crystal, space group, case, observed, theory, result
Sc2CSb, P63/mmc, (20-21) surface, -, r2SCAN, surface formation energy 1.18 J m-2
defect chalcopyrite cadmium thiogallate, I-4, -, "smallest direct gap 3.44 eV (optical absorption), band gap 3.44 eV, density 4.03 g/cm³ (defect chalcopyrite)", HSE06, theoretical smallest valence-to-conduction band separation at the same k-point 3.26 eV; theoretical band-gap energy (incl. SOC) 3.24 eV; crystal density 3.90 g/cm^3; energy above the convex hull of competing phases -30 meV atom⁻¹
LiOsF6, R-3, wavelength: 193, -, HSE06 with independent particles, HSE06 absorption coefficient at 193 nm 40.64 per μm; ion-clamped IPA dielectric constant computed on HSE06 bands 2.56; Vd (HSE06 bands) 36.9
CuGaSiSe4, I-4, -, -, DD-RSH-CAM with spin-orbit coupling, theoretical bandgap 3.09 eV